Q: What does PET-OMat-S (machine-learned potential) give for LiAu6Cd (P4/mmm)?
A: The V/N is 17.6 A^3/atom.

Q: What does PBE give for Ga2Al2N3As (P3m1) (-2% [11-20] uniaxial strain)?
A: The V/N is 13.5 A^3/atom.

Task: estimate the PBE result for Ti2GaAl (P4/mmm) (biaxial ε_∥ = +1.5%, (001) plane).
Answer: V/N 16.3 A^3/atom

Measurements on SiO2 (P3221) at ambient pressure find a volume of 12.57 Å³/atom (diffraction).
Task: estimate the rigid-ion Morse (force field) result for SiO2 (I4/mmm) (at 3 GPa).
Answer: V/N 17.2 A^3/atom

Task: estimate the EAM (force field) result for Fe6PtCo (P4/mmm) (biaxial ε_∥ = +1.5%, (110) plane).
Answer: V/N 11.6 A^3/atom

Task: estimate the PBE+D3(BJ) result for W2S3Se (P-3m1).
Answer: V/N 18.0 A^3/atom

Task: estimate the EAM (force field) result for Fe2Co3Ag3 (P4mm) (+1.2% [100] uniaxial strain).
Answer: V/N 13.8 A^3/atom

Task: estimate the PBE result for V2PtNiSi4 (Pm).
Answer: V/N 14.3 A^3/atom

Q: What does SevenNet-0 (machine-learned potential) give for LiCo6P4 (P-6m2)?
A: The V/N is 11.2 A^3/atom.

Task: estimate the SevenNet-0 (machine-learned potential) result for Ni2GeSi (P21/m) (biaxial ε_∥ = -2%, (001) plane).
Answer: V/N 12.8 A^3/atom

Task: estimate the PBEsol result for LiZn3SbO6 (R-3c).
Answer: V/N 11.6 A^3/atom

Task: estimate the PBE result for NaLiNb2O6 (R3).
Answer: V/N 11.8 A^3/atom

Task: estimate the PBE+D3(BJ) result for AuGa3 (P63/mmc).
Answer: V/N 18.0 A^3/atom

Task: estimate the SevenNet-0 (machine-learned potential) result for MgZnSi2O6 (C2/c).
Answer: V/N 14.4 A^3/atom

Task: estimate the MACE-MPA-0 (machine-learned potential) result for CsKCl2 (R-3m).
Answer: V/N 37.9 A^3/atom

Task: estimate the PBEsol result for cubic Cs3Sb (+2.4% [110] uniaxial strain).
Answer: V/N 46.7 A^3/atom

When AlSb (F-43m) is measured, the volume is 28.86 Å³/atom (diffraction).
Task: estimate the LDA result for wurtzite AlSb.
Answer: V/N 28.4 A^3/atom

Q: What does PBE give for Al4P3N (P-43m)?
A: The V/N is 17.7 A^3/atom.

Q: What does MACE-MPA-0 (machine-learned potential) give for Ba2ZrNbO6 (P4/mmm)?
A: The V/N is 14.9 A^3/atom.

Q: What does SevenNet-0 (machine-learned potential) give for HfSiC2 (P3m1)?
A: The V/N is 13.0 A^3/atom.

Task: estimate the PBE+D3 result for ZnSnCSe (I212121) (+0.75% [010] uniaxial strain).
Answer: V/N 19.8 A^3/atom

Measurements on unstrained In2O3 (R-3c) find a volume of 12.61 Å³/atom (diffraction).
Q: What does PET-OMat-S (machine-learned potential) give for corundum-type In2O3 (+2.25% [11-20] uniaxial strain)?
A: The V/N is 13.4 A^3/atom.

Q: What does PBEsol give for Pd2GaSb (Pmn21)?
A: The V/N is 17.4 A^3/atom.

Task: estimate the PET-OMat-S (machine-learned potential) result for HfW2Mo3N6 (P-3m1) (at 4 GPa).
Answer: V/N 10.3 A^3/atom

Q: What does PET-OMat-S (machine-learned potential) give for CoPdSi2 (P21) (biaxial ε_∥ = -0.8%, (001) plane)?
A: The V/N is 12.5 A^3/atom.

Task: estimate the PBE+D3(BJ) result for In2Ga2SSe3 (P3m1) (-3% biaxial strain in the (0001) plane).
Answer: V/N 25.0 A^3/atom

Task: estimate the PBEsol result for MgZnHf2O6 (R3) (at 6 GPa).
Answer: V/N 11.0 A^3/atom

Q: What does PBEsol give for InGaAl2O6 (R3) (+1% uniaxial strain along [0001])?
A: The V/N is 9.8 A^3/atom.

Experiment gives AlAs (F-43m) at ambient pressure a volume of 22.67 Å³/atom (diffraction).
Q: What does PBEsol give for zinc-blende AlAs (F-43m) (at 3 GPa)?
A: The V/N is 22.1 A^3/atom.

Q: What does MACE-MPA-0 (machine-learned potential) give for Sr2RuSnO6 (P4/mmm)?
A: The V/N is 13.3 A^3/atom.

Q: What does vdW-DF-cx give for ScAu2 (P6/mmm) (at 3 GPa)?
A: The V/N is 18.0 A^3/atom.

Task: estimate the rev-vdW-DF2 result for Ti2SSe2Te (P3m1) (biaxial ε_∥ = -3%, (0001) plane).
Answer: V/N 21.6 A^3/atom